Calculated properties

With DFT (r2SCAN), we obtain for B2 NiMn in Pm-3m a volume of 12.5 Å3/atom. Measurements on it find a volume of 13.23 Å³/atom (diffraction).

Calculations on the Ir-Rh-Cu compound Ir3RhCu in Cm, No. 8 with DFT (r2SCAN) yield a volume of 13.6 Å3/atom.

Calculations on lithium rhodium selenide (LiRhSe2) in R-3m, No. 166 with DFT (r2SCAN) yield a volume of 18.4 Å3/atom.

Calculations on zinc mercury indium fluoride (ZnHgIn2F10) in P-1, No. 2 with hybrid DFT (HSE06) yield a volume of 15.3 Å3/atom.

Calculations on the Ta-Fe compound Ta5Fe in P4/mmm, No. 123 (+2.4% biaxial strain in the (100) plane) with r2SCAN+rVV10 yield a volume of 17.1 Å3/atom.

Calculations on SrCu2O4 in I41/a with PET-OMat-S (machine-learned potential) yield a volume of 12.4 Å3/atom.

Calculations on ZnC2N2S2 in C2/m, No. 12 with r2SCAN+rVV10 yield a volume of 16.8 Å3/atom.

Calculations on the Zr-Au-Ga-Al compound Zr2Au2GaAl in P-6m2, No. 187 with MACE-MPA-0 (machine-learned potential) yield a volume of 18.5 Å3/atom.

With vdW-DF2, we obtain for B4N3P in Cm, No. 8 (-1% biaxial strain in the (001) plane) a volume of 7.5 Å3/atom.

Calculations on B3 BeTe (+0.5% uniaxial strain along [001]) with DFT-PBEsol yield a volume of 22.1 Å3/atom.

Calculations on cadmium tantalum nitride (CdTaN2) in P4/mmm, No. 123 with DFT-PBEsol yield a volume of 11.5 Å3/atom.

With HSE06+D3, we obtain for YHBrI in P63mc, No. 186 a volume of 24.8 Å3/atom.

Calculations on barium magnesium oxide (BaMg2O3) in Immm, No. 71 (-2.25% biaxial strain in the (010) plane) with DFT-PBEsol yield a volume of 12.8 Å3/atom.

With r2SCAN+D4, we obtain for wurtzite InAs in P63mc (-3% biaxial strain in the (0001) plane) a volume of 27.0 Å3/atom. Measurements on unstrained InAs (F-43m) find a volume of 27.79 Å³/atom (diffraction).

Calculations on Ga2In2PAs3 in P3m1, No. 156 (at 2 GPa) with DFT-PBEsol yield a volume of 24.0 Å3/atom.

With PET-OMat-S+D3(BJ) (machine-learned potential), we obtain for the Na-Ca-Bi compound NaCaBi in F-43m, No. 216 a volume of 33.8 Å3/atom.

Calculations on zirconium titanium vanadium carbide (Zr2Ti3VC6) in P4/mmm, No. 123 with hybrid DFT (HSE06) yield a volume of 10.8 Å3/atom.

With DFT-PBEsol, we obtain for ordered In0.75Al0.25P in P-4m2, No. 115 a volume of 24.0 Å3/atom.

With optB86b-vdW, we obtain for the Nb-V-Ir compound NbVIr2 in P4/mmm, No. 123 a volume of 14.8 Å3/atom.

With DFT-PBEsol, we obtain for calcium rhodium zinc silicide (CaRh2ZnSi) in I4mm, No. 107 (at 5 GPa) a volume of 16.3 Å3/atom.

Calculations on barium tantalum oxide (BaTa2O6) in P-31m, No. 162 with hybrid DFT (HSE06) yield a volume of 15.7 Å3/atom.

Calculations on Rb3HCl2 in P-3m1, No. 164 with r2SCAN+rVV10 yield a volume of 32.4 Å3/atom.

With MACE-MPA-0 (machine-learned potential), we obtain for B19 PtTi in Pmma, No. 51 (+1% biaxial strain in the (001) plane) a volume of 15.8 Å3/atom. Measurements on unstrained PtTi (Pm-3m) find a volume of 16.26 Å³/atom (diffraction).

Calculations on cadmium tin selenide (Cd5Sn3Se8) in R-3m, No. 166 with optPBE-vdW yield a volume of 25.6 Å3/atom.

Calculations on GaAlZn3CdAg2S8 in P1, No. 1 with BLYP+D3 yield a volume of 21.0 Å3/atom.

With HSE12, we obtain for TaW2Si2C5 in P3m1, No. 156 a volume of 11.9 Å3/atom.

With HSE06+D3(BJ), we obtain for niobium silver chloride (Nb2AgCl12) in P-1, No. 2 a volume of 24.9 Å3/atom.

With DFT (r2SCAN), we obtain for the Ta-Nb-W-Ti compound TaNb2W2Ti in Cmmm, No. 65 a volume of 17.1 Å3/atom.

Calculations on hafnium rhenium tin sulfide (HfReSn2S8) in C2/m, No. 12 with DFT (r2SCAN) yield a volume of 23.0 Å3/atom.

With DFT-PBEsol, we obtain for the Mg-Zr-In compound MgZr2In in Fmmm, No. 69 a volume of 21.1 Å3/atom.

Calculations on Ge5S2Se2Te in R3m with DFT (LDA) (remark: doubtful: it relaxed to a cell whose proportions differ from the given one's by over 8%) yield a volume of 21.3 Å3/atom.

Calculations on Ga5PAs3Sb in Imm2, No. 44 with DFT (r2SCAN) yield a volume of 23.4 Å3/atom.